Computed values

* AlTaC2 (space group P4/mmm, #123): DFT (PBEsol) elastic modulus C13 137.6 GPa, elastic modulus C33 485.6 GPa, elastic modulus C44 164.6 GPa, Poisson's ratio ν_H in the Hill approximation 0.230, v_L (polycrystal) 7.412 km s⁻¹, v_t (polycrystal) 4.388 km s⁻¹
* Al3AsSb2 (space group P3m1, #156): DFT (PBEsol) elastic modulus C13 31.96 GPa, elastic modulus C33 113.8 GPa, elastic modulus C44 27.50 GPa
* Sr2PbTiO6 (space group P4/mmm, #123): DFT (PBEsol) elastic modulus C13 84.12 GPa, elastic modulus C33 276.4 GPa, elastic modulus C44 70.51 GPa
* HfGeO4 (space group I-4m2): DFT-LDA elastic modulus C13 150.6 GPa, elastic modulus C33 278.0 GPa, elastic modulus C44 44.14 GPa, Poisson's ratio ν_H in the Hill approximation 0.360, v_L (polycrystal) 6.241 km s⁻¹, v_t (polycrystal) 2.917 km s⁻¹
* PtCuAl2 (space group P4/mmm, #123): DFT (PBEsol) elastic modulus C13 158.6 GPa, elastic modulus C33 184.3 GPa, elastic modulus C44 92.59 GPa, Poisson's ratio ν_H in the Hill approximation 0.365, v_L (polycrystal) 4.962 km s⁻¹, v_t (polycrystal) 2.288 km s⁻¹
* In2SeS (space group P-6m2): PBE+D3(BJ) elastic modulus C13 12.81 GPa, elastic modulus C33 37.49 GPa, elastic modulus C44 9.14 GPa
* Al2SeS (space group P-6m2): PBE+D3(BJ) elastic modulus C13 9.94 GPa, elastic modulus C33 38.76 GPa, elastic modulus C44 8.64 GPa, Poisson's ratio ν_H in the Hill approximation 0.254
* Ca4AsBiO (space group I4mm, #107): DFT (PBE) elastic modulus C13 22.68 GPa, elastic modulus C33 80.57 GPa, elastic modulus C44 29.97 GPa
* Pb2SbF (space group P4/mmm, #123), fixed Ba2SbF cell: DFT (PBEsol) elastic modulus C13 1.80 GPa, elastic modulus C33 30.58 GPa, elastic modulus C44 11.69 GPa, Poisson's ratio ν_H in the Hill approximation 0.205
* GaAlP2 (space group R3m), on the lattice of GaAlAs2: DFT (PBEsol) elastic modulus C13 13.58 GPa, elastic modulus C33 121.6 GPa, elastic modulus C44 40.25 GPa, Poisson's ratio ν_H in the Hill approximation 0.153, v_L (polycrystal) 6.138 km s⁻¹, v_t (polycrystal) 3.929 km s⁻¹
* TaRuCoAl (space group P4mm, #99): DFT (PBEsol) elastic modulus C13 148.7 GPa, elastic modulus C33 394.0 GPa, elastic modulus C44 88.49 GPa, isotropically averaged Drude plasma energy 3.673 eV, unscreened plasma energy in the basal plane 4.289 eV, bulk resistivity × MFP, directional mean 13.68 10⁻¹⁶ Ω m²
* Y2AgGa (space group P4/mmm): DFT (PBE) elastic modulus C13 53.27 GPa, elastic modulus C33 98.89 GPa, elastic modulus C44 40.04 GPa, Poisson's ratio ν_H in the Hill approximation 0.292, v_L (polycrystal) 4.169 km s⁻¹, v_t (polycrystal) 2.260 km s⁻¹
* TaNbSi (space group P3m1, #156): DFT (PBE) elastic modulus C13 142.8 GPa, elastic modulus C33 258.6 GPa, elastic modulus C44 77.62 GPa, isotropically averaged Drude plasma energy 4.756 eV, unscreened plasma energy in the basal plane 5.037 eV, ρλ figure of merit for basal-plane transport 12.02 10⁻¹⁶ Ω m²
* SbVS4 (space group P-6m2): rVV10 elastic modulus C13 16.62 GPa, elastic modulus C33 41.63 GPa, elastic modulus C44 2.75 GPa, maximum site-projected spin moment 0.868 Bohr magnetons
* greenockite (cadmium sulfide): DFT (PBE) elastic modulus C13 37.94 GPa, elastic modulus C33 87.41 GPa, elastic modulus C44 15.18 GPa, Poisson's ratio ν_H in the Hill approximation 0.355, v_L (polycrystal) 4.089 km s⁻¹, v_t (polycrystal) 1.941 km s⁻¹ [expt.: C13 = 47.9 GPa (hexagonal, single crystal, 293 K, ultrasonic), C33 = 93.8 GPa (wurtzite, 300 K), C44 = 14.87 GPa (hexagonal, single crystal, 298 K), Poisson's ratio = 0.38 (hexagonal, polycrystal, 293 K), longitudinal speed of sound = 4500 m/s (hexagonal, point group 6mm, single crystal, extensional mode), transverse speed of sound = 1800 m/s, or 1.8 km/s (hexagonal, class 6mm, piezoelectrically stiffened shear mode v4D)]
* TiPI (space group P3m1, #156): vdW-DF2 elastic modulus C13 8.99 GPa, elastic modulus C33 32.67 GPa, elastic modulus C44 6.19 GPa, Poisson's ratio ν_H in the Hill approximation 0.268
* Na4LiH5 (space group I4/mmm, #139): r2SCAN meta-GGA elastic modulus C13 12.61 GPa, elastic modulus C33 52.03 GPa, elastic modulus C44 26.20 GPa
* strontium cerate (space group P3m1, #156): PBEsol+U elastic modulus C13 71.79 GPa, elastic modulus C33 125.9 GPa, elastic modulus C44 56.75 GPa, Poisson's ratio ν_H in the Hill approximation 0.352, v_L (polycrystal) 5.161 km s⁻¹, v_t (polycrystal) 2.468 km s⁻¹
* ZrTiN2 (space group P4/mmm): DFT (PBE) elastic modulus C13 117.6 GPa, elastic modulus C33 552.2 GPa, elastic modulus C44 136.9 GPa, Poisson's ratio ν_H in the Hill approximation 0.237, v_L (polycrystal) 8.704 km s⁻¹, v_t (polycrystal) 5.113 km s⁻¹
* InGaAlP3 (space group P63mc): r2SCAN meta-GGA elastic modulus C13 38.26 GPa, elastic modulus C33 175.6 GPa, elastic modulus C44 36.39 GPa, Poisson's ratio ν_H in the Hill approximation 0.264, Vickers hardness predicted by an empirical model 6.773 GPa, v_L (polycrystal) 6.065 km s⁻¹
* brucite MgH2O2: DFT-LDA elastic modulus C13 23.23 GPa, elastic modulus C33 112.8 GPa, elastic modulus C44 37.10 GPa, Poisson's ratio ν_H in the Hill approximation 0.216 [expt.: C13 = 12 GPa (brucite, trigonal, single crystal, 300 K, Brillouin scattering), C33 = 46.3 GPa (brucite, trigonal, single crystal, 300 K, Brillouin scattering), C44 = 21.7 GPa (brucite, trigonal, single crystal, 300 K, Brillouin scattering)]
* germanium diselenide (space group I-42d, #122): DFT (PBE) elastic modulus C13 14.83 GPa, elastic modulus C33 29.50 GPa, elastic modulus C44 15.61 GPa, Poisson's ratio ν_H in the Hill approximation 0.223, v_L (polycrystal) 2.578 km s⁻¹, v_t (polycrystal) 1.540 km s⁻¹
* RbNbN2 (space group R-3m): DFT (PBE) elastic modulus C13 29.37 GPa, elastic modulus C33 235.4 GPa, elastic modulus C44 45.87 GPa, Poisson's ratio ν_H in the Hill approximation 0.227, v_L (polycrystal) 6.319 km s⁻¹, v_t (polycrystal) 3.758 km s⁻¹
* LaYAlScO6 (space group R3): DFT (PBE) elastic modulus C13 56.28 GPa, elastic modulus C33 202.6 GPa, elastic modulus C44 47.58 GPa, Poisson's ratio ν_H in the Hill approximation 0.285, v_L (polycrystal) 6.641 km s⁻¹, v_t (polycrystal) 3.640 km s⁻¹